PBE+rVV10L run on YIn2N3 (Immm), (010) surface, 9.6-Å-thick slab finished: theoretical smallest direct gap = 0.455 eV
GFN1-xTB (tight binding) run on HfGeSi4N8 (I-4) finished: electron effective mass = 1.20 electron masses
DFT (r2SCAN) run on Sc2In3AlN6 (C2/m), (010) surface, 4.8-Å-thick slab (remark: doubtful) finished: work function = 3.7 eV
hybrid DFT (HSE06) run on ordered Cd0.5Zn0.5S0.5Se0.5 (P3m1), (11-20) surface, 8.2-Å-thick slab finished: theoretical band gap = 2.8 eV; vs expt.: Cd0.5Zn0.5S0.5Se0.5 (wurtzite, P63mc): band gap = 2.43 eV (film, 300 K, optical transmission)
LAK run on BeHgZnTe3 (Cm) finished: theoretical band gap = 1.5 eV
DFT-PBEsol run on MnFe3 (P-6m2), (11-20) surface, 4.9-Å-thick slab (remark: doubtful) finished: mean distance to the nearest neighbour = 2.295 Å, distance between the film's outermost nuclei = 3.462 Å, shortest distance between two atoms = 2.287 Å
DFT-PBEsol run on Bi2Al4O9 (Pbam), neutral O vacancy (site 1 of 4), 30-atom cell finished: largest shift of a host atom = 0.373 Å
SevenNet-0 (machine-learned potential) run on shandite Co3InSnS2, Sn-site Al, 1 out of 4 finished: substitution energy = -0.3 eV
PBE0@PBE run on CuPt-type In0.5Al0.5P, (11-20) surface, 4.0-Å-thick slab finished: theoretical smallest direct gap = 3.597 eV; vs expt.: In0.5Al0.5P (alloy, F-43m): smallest direct gap = 2.61 eV (film, 6e+17 carriers per cm³, p-type cladding layer in laser structure, photoreflectance)
DFT-PBE run on ordered In0.2Ga0.4Al0.4Sb0.2As0.8 (Cm) (remark: doubtful: the gap is so narrow that the bands may be inverted) finished: hole mass (harmonic mean over directions) = 0.068 m_e
DFT-PBEsol run on ordered Ga0.5Al0.5As (F-43m), Al-site Sn, 25% Sn-doped finished: lattice constant a = 11.49 Å, mean distance from the doped site to its 4 nearest neighbours = 2.631 Å, change in volume per atom = 3.817 %
WC run on Ag (Fm-3m), neutral C interstitial defect, 27-atom supercell, referenced to the pure elements (remark: doubtful: it includes the strain energy of another functional's geometry) finished: formation energy = 3.6 eV
PBE+D3(BJ) run on ordered Si1.5Ge0.5C (Cc), (010) surface, 15.1-Å-thick slab finished: theoretical band gap = 0.0 eV
DFT-PBE run on CsZnBr3 (P63/mmc) finished: volume = 34 Å³ per atom
DFT-PBEsol run on Al4Ga3P5As2 (R3m), Pb substituting for Al (site 4 of 4), 25% Pb (remark: doubtful) finished: net spin moment of the cell = 0.498 μB, largest spin moment on one atom = 0.086 μB
DFT-PBEsol run on Mg3InPt4Zn4 (Pmm2) finished: formation energy = -0.6 eV per atom
DFT-PBEsol run on GdYGe2 (Amm2) finished: formation energy = -1.0 eV per atom
PBE+D3(BJ) run on W2MoS6 (Cm), nanosheet, 3L (remark: doubtful) finished: electron affinity = 4.2 eV
CHGNet 0.3.0 (machine-learned potential) run on Nb2O5 (Pmmn), (010) surface, 6.4-Å-thick slab finished: surface energy = 0.4 J/m²
HSE03 run on TiSnO4 (I-4m2), (100) surface, 7.7-Å-thick slab finished: ionization energy = 8.0 eV
HSE06@PBE run on Hf3S5Se (R3), nanosheet, 3L finished: ionization energy = 6.7 eV
DFT (LDA) run on ZnCdTe2 (P-4m2) finished: theoretical band gap = 0.8 eV
WC run on Ti3CN2 (P-3m1) finished: density of states within about 0.4 eV of the Fermi level = 0.371 states/eV per atom
DFT-PBE run on SrCaSn (Pnma), (010) surface, 10.3 Å film finished: ionization energy = 3.0 eV
DFT-PBEsol run on CdGa2GeN4 (I-4), Cd-site Ag, biaxial ε_∥ = +1.5% on (001), doping level 1/4 finished: theoretical widest gap near the Fermi level = 0.497 eV, theoretical gap between filled and empty levels = 0.000 eV
DFT-PBEsol run on ordered TaSnSe2.5S1.5, nanosheet finished: density of states within about 0.4 eV of the Fermi level = 0.338 states/eV per atom, energy of mixing from TaSnS4 and TaSnSe4 as such sheets = -7.652 meV/atom
DFT-PBE run on LaRu3Si2 (P6/mmm) (remark: doubtful) finished: density of states within about 0.4 eV of the Fermi level = 0.843 states/eV per atom
rSCAN run on Sc2O3, (0001) film, about 7 Å thick, with Se for the outermost O (remark: doubtful) finished: work function = 4.9 eV
DFT-PBE run on Si (C2/m), (001) surface, 4.7 Å film, hydrogen-capped finished: electron affinity = 3.4 eV
DFT-PBEsol run on LaAu3 (P63/mmc), (0001) surface, 7.1-Å-thick slab finished: surface energy = 1.1 J/m²
DFT (LDA) run on WO3 (P4/nmm), under -0.8% of biaxial strain in the (001) plane finished: lattice constant a = 5.263 Å; vs expt.: unstrained WO3 (α (tetragonal), P4/nmm): a = 5.25, c = 3.915 Å (phase stable 720 to 900 C)
SevenNet-l3i5 (machine-learned potential) run on CoAg (P-6m2) finished: formation energy = 0.5 eV per atom